Calculated properties

Calculations on Mg on the In site in InGaZnO4 (space group No. 63) (1 of 4 replaced) with PBEsol (remark: doubtful) yield a total spin moment per cell of 0.202 Bohr magnetons and a maximum local spin moment of 0.076 Bohr magnetons. With r2SCAN, we obtain for N on the O site (next to 2 Cd, 1 Ga and 1 In) in CdInGaO4 (space group No. 8) (1 of 16 replaced) a total spin moment per cell of 1 Bohr magnetons and a maximum local spin moment of 0.640 Bohr magnetons. With r2SCAN, we obtain for Ge on the Ga site in GaAl3Sb4 (space group No. 156) (1 of 4 replaced) a lattice parameter along the a axis of 4.365 Å, a lattice parameter c of 14.33 Å, an average bond length at the dopant site (4 nearest neighbors) of 2.723 Å and a relative variation of the volume per atom of 0.517 %. Calculations on Ge on the Al site (next to 1 As and 3 P) in Ga3Al3P5As (space group No. 3) (1 of 6 replaced) with LDA (remark: doubtful: it includes the strain energy of another functional's geometry) yield an energy of substitution of 1.88 eV. Calculations on a neutral vacant O site in cubic double perovskite Ba2ZnReO6 (40-atom host supercell) with PBEsol yield a theoretical largest energy gap near the Fermi level of 1.613 eV and a theoretical electronic gap between occupied and empty levels of 0.000 eV. Calculations on Sb substituting for Cd in stannite Cu2CdSiTe4 (space group I-42m) (1 in 4) with HSE06 (remark: doubtful) yield a total spin moment per cell of 0.245 Bohr magnetons and a maximum local spin moment of 0.071 Bohr magnetons. With r2SCAN, we obtain for the (010) face of Cu2CdGeS3Se (space group No. 8) (7.8-Å-thick slab) an IP of 5.75 eV. With LDA, we obtain for Ag on the Mg site in NaMgSb (space group No. 129) (1 of 16 replaced) a theoretical largest energy gap near the Fermi level of 0.877 eV and a theoretical electronic gap between occupied and empty levels of 0.000 eV. Calculations on neutral antisite Co on the Al sublattice (next to 8 Al, 2 Co and 2 Ni) in Co5Ni2Al5 (space group No. 5) (36-atom host supercell) with HSE06 (remark: doubtful: the cells may be in different spin or electronic states, so their differences needn't come from the stated change) yield a density of states within about 0.4 eV of the Fermi energy of 0.239 states/eV per atom, a spin polarization near E_F of -23.98 %, a total spin moment per cell of 29.43 Bohr magnetons and a maximum local spin moment of 2.076 Bohr magnetons. Experiment gives KH2N (P21/m) a volume of 13.86 Å³/atom (diffraction). With PET-OMAD-S (machine-learned potential), we obtain for KH2N (space group No. 18) an average volume per atom of 12.5 A^3/atom. Calculations on Mg substituting for Na (next to 8 Na) in Na5Li3 (space group Im-3m) (1 in 20) with PBEsol yield a density of states within about 0.4 eV of the Fermi energy of 0.501 states/eV per atom. Calculations on the (100) face of Sc3SiSe (space group No. 11) (14.9-Å-thick slab) with optB86b-vdW yield a workfunction of 3.35 eV. Calculations on the (110) face of LaTa2Fe3 (space group No. 123) (6.4-Å-thick slab) with optPBE-vdW (remark: doubtful: it includes the strain energy of another functional's geometry) yield a surface energy σ of 1.81 J/m^2. Calculations on Fe8Zn (space group No. 139) with PBEsol yield an average volume per atom of 11.1 A^3/atom. Calculations on a substitutional Cr dopant in bcc Au (12.5% Cr substitution) with mBEEF yield a density of states within about 0.4 eV of the Fermi energy of 0.338 states/eV per atom, a spin polarization near E_F of 25.61 %, a total spin moment per cell of 4.343 Bohr magnetons and a maximum local spin moment of 4.001 Bohr magnetons. Calculations on Na4Lu4SeS7 (space group R3m) with r2SCAN yield an effective mass of electrons of 0.51 m₀. With AM05, we obtain for the (100) face of Ni5In (space group No. 65) (5.5-Å-thick slab) a net spin moment of 0.33 μB/atom. With PET-OMat-S (machine-learned potential), we obtain for TaWMo3S10 (space group No. 8) (remark: doubtful: it includes the strain energy of another functional's geometry) a formation energy from the elements of -0.89 eV atom⁻¹. Calculations on a neutral vacant W site in TaWMo2 (space group No. 123) (32-atom simulation cell, with respect to the elemental phases) with HSE06 (remark: doubtful: it includes the strain energy of another functional's geometry) yield an energy of formation of 5.27 eV. With r²SCAN+D3(BJ)-ATM, we obtain for FrLiMgTe2 (space group No. 119) a theoretical energy gap of 2.95 eV. Calculations on ScZrSi (space group No. 129) with r2SCAN yield a formation energy from the elements of -0.68 eV atom⁻¹. With r2SCAN, we obtain for Sr3Ca3As4P2 (space group P-62m) a lattice parameter along the a axis of 7.982 Å and a lattice parameter c of 6.061 Å. Calculations on the (010) face of TiW3 (space group No. 71) (8.9-Å-thick slab) with EAM (force field) yield a surface energy σ of 2.16 J/m^2. With HSE06, we obtain for a neutral vacant Cu site (14-fold site) in Mg5RhCu4 (space group No. 123) (40-atom simulation cell, with respect to the elemental phases) (remark: doubtful: it includes the strain energy of another functional's geometry) an energy of formation of 0.55 eV. With r²SCAN+rVV10, we obtain for Ti2MoAu (space group No. 123) a density of states within about 0.4 eV of the Fermi energy of 0.800 states/eV per atom. Calculations on a neutral I vacancy in a sheet of YInI6 (32-atom cell, from the pure elements) with HSE06 yield an energy of formation of 1.83 eV. Calculations on Ag9Cu9Al16In2 (space group No. 8) (middle dopant pair) with HSE06 yield a density of states within about 0.4 eV of the Fermi energy of 0.249 states/eV per atom. With r2SCAN, we obtain for the (11-20) face of Mn2Co2SiGe (space group No. 187) (7.9-Å-thick slab) (remark: doubtful) a workfunction of 4.71 eV. With r2SCAN, we obtain for a neutral vacant B site in Nb2FeB2 (space group No. 127) (30-atom host supercell) (remark: doubtful: the result may have an error that comes from the set-up or the analysis) a mean outward displacement of first-shell atoms from the defect site of 0.067 Å. Calculations on Gd on the La site (14-fold site) in La3Ir2 (space group No. 148) (1 of 18 replaced) with HSE06 yield a density of states within about 0.4 eV of the Fermi energy of 0.610 states/eV per atom, a spin polarization near E_F of -3.12 %, a total spin moment per cell of 6.15 Bohr magnetons and a maximum local spin moment of 7.137 Bohr magnetons. With HSE06, we obtain for Cu2Cr3SbSe8 (space group No. 166) a maximum local spin moment of 3.118 Bohr magnetons. With r2SCAN, we obtain for a neutral Pt-on-Hf antisite in Hf2V3Pt (space group R-3m) (24-atom cell) a density of states within about 0.4 eV of the Fermi energy of 0.993 states/eV per atom.